Zn4CdS3Te2 (Imm2) by DD-r2SCANH → computed minimum direct band gap 2.072 eV
Cu2RuZr (P4/mmm) by LDA+SOC → computed band gap 0.00 eV
Ta4ScHf (F-43m) by BEEF-vdW → formation enthalpy 0.20 eV per atom
Pt4LaIn (F-43m) by r²SCAN → formation enthalpy -0.90 eV per atom
MgSc3O (Pm-3m), +4.5% shear strain between [110] and [001] by HSE12 → computed band gap 0.00 eV
PdTa2 (P4/nmm), [001]–[100] shear strain: +0.75% by GGA-PBEsol → computed band gap 0.00 eV
ReB2-type ruthenium diboride, uniaxial strain ∥ [0001]: -1% by LDA → computed band gap 0.00 eV; vs experimental value: unstrained RuB2 (Pmmn): band gap = 0 eV (a metal, no gap)
Mo3TaCN (Imm2) by r2SCAN+SOC → formation enthalpy -0.36 eV per atom
Sn2Al4TeS (I-4) by WC (remark: doubtful: it includes the strain energy of another functional's geometry) → formation enthalpy -0.17 eV per atom
InZnPtMg (F-43m) by GGA-PBEsol → mean atomic volume 16.9 A^3/atom
Na6OTe2 (P-3m1) by r²SCAN → mean atomic volume 23.2 A^3/atom
boron nitride (BN) (P-6m2), -4.5% [1-100] uniaxial strain, lateral dimensions fixed by r2SCANh → computed band gap 5.66 eV; vs experimental value: unstrained BN (P-6m2): optical gap = 6.04 eV (deep-UV cryogenic micro-photoluminescence of the exciton)
Zn3CuTe4 (P-43m) by GGA-PBEsol → mean atomic volume 26.8 A^3/atom
HgPtTi (P4/nmm) by r²SCAN → formation enthalpy -0.51 eV per atom
HgZn3Te4 (P3m1) by Stillinger-Weber (force field) (remark: without LO-TO splitting) → highest-frequency Γ mode without LO–TO splitting 274 cm-1
ZnBa2O2Br2 (C2/m) by HISS+SOC → hole effective mass mh* harmonically averaged over directions 1.593 m_e, Hill shear modulus 18.13 GPa, modulus of elasticity (Hill average) 46.87 GPa, frequency of the highest optical mode at Γ in the computed cell 711.4 cm-1, Poisson's ratio (Voigt–Reuss–Hill average) 0.292, polycrystalline P-wave velocity 3.492 km s⁻¹
ordered ZnS0.5Se0.5 (P6_3mc) by evGW@r2SCAN → computed minimum direct band gap 3.247 eV
Nb3Sr2KO10 (P4/mmm) by r²SCAN (remark: without LO-TO splitting) → highest-frequency Γ mode without LO–TO splitting 946 cm-1
SnGeSi (P-3m1), +1.8% shear strain between [11-20] and [1-100] by r²SCAN → N(E) within ~0.2 eV of EF 0.023 states/eV per atom, strain-induced change in total energy 1.163 meV atom⁻¹, stress in shear 0.805 GPa
SrRbCsSe2O8 (R3m) by r2SCAN0+SOC → computed band gap 7.56 eV
Sr2Ra4Se5S (C2/m) by GGA-PBEsol → mean electronic dielectric constant ε∞ 5.298, n∞ (orientational average) 2.302
Ga2Ir2Sc (I4/mmm) by GGA-PBEsol → lowest q = 0 optical phonon frequency ν_opt (minus sign if imaginary) 56.36 cm-1
MgSrBaAs2 (Cmc2_1), external pressure of 2 GPa by SG4 → mean atomic volume 28.2 A^3/atom
Ag5Fe4 (I4/mmm), fixed Fe4Pt5 cell by v2-sregTM → N(E) within ~0.2 eV of EF 0.418 states/eV per atom, electron spin polarization in an energy window around EF -33.14 %, largest atomic spin magnetic moment 2.646 μ_B
Al2Co (Fm-3m) by HISS → lowest q = 0 optical phonon frequency ν_opt (minus sign if imaginary) 273.0 cm-1
ZnNiCo2N (P4/mmm) by r²SCAN → N(E) within ~0.4 eV of EF 0.472 states/eV per atom, electron spin polarization in an energy window around EF -62.73 %, frequency of the highest optical mode at Γ in the computed cell 650.5 cm-1, largest atomic spin magnetic moment 1.405 μ_B
FeCa2O2F2 (I4/mmm) by r²SCAN → lowest q = 0 optical phonon frequency ν_opt (minus sign if imaginary) 148.6 cm-1
hydrogen (H) (I4/mmm) by rVV10 (remark: without LO-TO splitting) → highest-frequency Γ mode without LO–TO splitting 4384 cm-1; vs experimental value: H2 (P63/mmc): highest zone-centre phonon = 4150 cm⁻¹ (coherent Raman spectroscopy of the Q1(0) vibron)
Be2AsN3 (Cmc2_1), external pressure of 10 GPa by DD-RSH-CAM → computed minimum direct band gap 6.407 eV
AlNiSc (P-62m) by PET-OMat-S (machine-learned potential) (remark: without LO-TO splitting) → highest-frequency Γ mode without LO–TO splitting 317 cm-1
RbAgO2 (C2/c) by r²SCAN → lattice parameter a 6.948 Å, b 9.148 Å, unit-cell edge length c 5.805 Å, density ρ 4.270 g/cm^3, nearest-neighbor distance averaged over all atoms 2.213 Å, conventional unit cell angle β 108.2 deg
CoFeSrSi2 (F222) by GGA-PBEsol → N(E) within ~0.4 eV of EF 0.615 states/eV per atom